Computed values

DFT (PBEsol) predicts that ordered Hf0.25Ti0.75Si in No. 6 (-3% uniaxial strain along [100]) has a mean atomic volume of 14.9 Å3/atom.
PET-OMat-S (machine-learned potential) predicts that CsCu2I3 in Cmcm has a mean atomic volume of 38.0 Å3/atom. When it is measured, the volume is 34.94 Å³/atom (diffraction).
PET-OMat-S+D3(BJ) (machine-learned potential) predicts that HgMgCl2Br2 in No. 8 has a mean atomic volume of 26.4 Å3/atom.
CHGNet 0.3.0 (machine-learned potential) predicts that Sc2GaInN4 in No. 160 (+1.5% biaxial strain in the (0001) plane) has a mean atomic volume of 14.5 Å3/atom.
DFT (PBE) gives Ni2FeO4 in No. 227 (+1.6% biaxial strain in the (001) plane) (remark: doubtful) a mean atomic volume of 9.6 Å3/atom.
DFT-LDA predicts that thorium germanate in No. 88 has a mean atomic volume of 12.5 Å3/atom. Experiment gives ThGeO4 (I41/amd) a volume of 14.24 Å³/atom (diffraction).
MACE-MPA-0 (machine-learned potential) predicts that MoHgNSb in No. 156 has a mean atomic volume of 26.5 Å3/atom.
DFT (PBEsol) predicts that MoHfGaAlO8 in No. 8 (+2.4% biaxial strain in the (010) plane) has a mean atomic volume of 12.7 Å3/atom.
r2SCAN meta-GGA predicts that Ti3PbSr2O9 in No. 123 has a mean atomic volume of 12.1 Å3/atom.
PW91 predicts that VTaO4 in Cmmm has a mean atomic volume of 11.2 Å3/atom.
PET-OMAD-S+D3(BJ) (machine-learned potential) gives ordered In0.5Ga0.5Se in No. 156 a mean atomic volume of 25.1 Å3/atom.
MACE-MPA-0 (machine-learned potential) gives Sn2NiCu2Ag3 in No. 25 (-0.75% biaxial strain in the (001) plane) a mean atomic volume of 16.7 Å3/atom.
PET-OMat-S (machine-learned potential) predicts that Bi3Sb2Te5 in No. 166 (at 4.5 GPa) has a mean atomic volume of 29.3 Å3/atom.
MS2 predicts that InPd2La in No. 194 has a mean atomic volume of 21.6 Å3/atom. Experiment gives it a volume of 21.84 Å³/atom (293 K, diffraction).
DFT (PBEsol) predicts that AgZn2Sn in F-43m has a mean atomic volume of 18.3 Å3/atom.
rev-vdW-DF2 predicts that Sc2Ge2Te5 in No. 156 (P3m1 order with 14% unlike pairs) has a mean atomic volume of 28.6 Å3/atom.
DFT (PBE) gives 8H-zinc sulfide in No. 186 a mean atomic volume of 20.1 Å3/atom. Experiment gives it a volume of 19.71 Å³/atom (8-layer polytype, diffraction).
PET-MAD-S 1.6 (machine-learned potential) gives bct tin in No. 139 a mean atomic volume of 26.9 Å3/atom. Experiment gives it a volume of 29.51 Å³/atom (diffraction).
rigid-ion Morse (force field) gives Zn3Ca2O5 in No. 160 a mean atomic volume of 14.2 Å3/atom.
GFN1-xTB (tight binding) gives ordered ZrS0.5Se1.5 in No. 164 (P-3m1 order with 25% unlike pairs) (remark: doubtful: it relaxed to a cell whose proportions differ from the given one's by over 8%) a mean atomic volume of 23.7 Å3/atom.
DFT (PBE) predicts that Sn2CoMnO6 in No. 146 (+3% biaxial strain in the (0001) plane) (remark: not the ground state) has a mean atomic volume of 12.3 Å3/atom.
SevenNet-l3i5 (machine-learned potential) predicts that Cu2TaN2Br in P-6m2 has a mean atomic volume of 13.3 Å3/atom.
r2SCAN+rVV10 gives ordered Sc0.75Al0.25N in No. 47 a mean atomic volume of 10.6 Å3/atom.
PET-OMat-S (machine-learned potential) gives GaMo3 in No. 65 a mean atomic volume of 15.7 Å3/atom. In the lab, GaMo3 (Pm-3n) shows a volume of 15.11 Å³/atom (300 K, diffraction).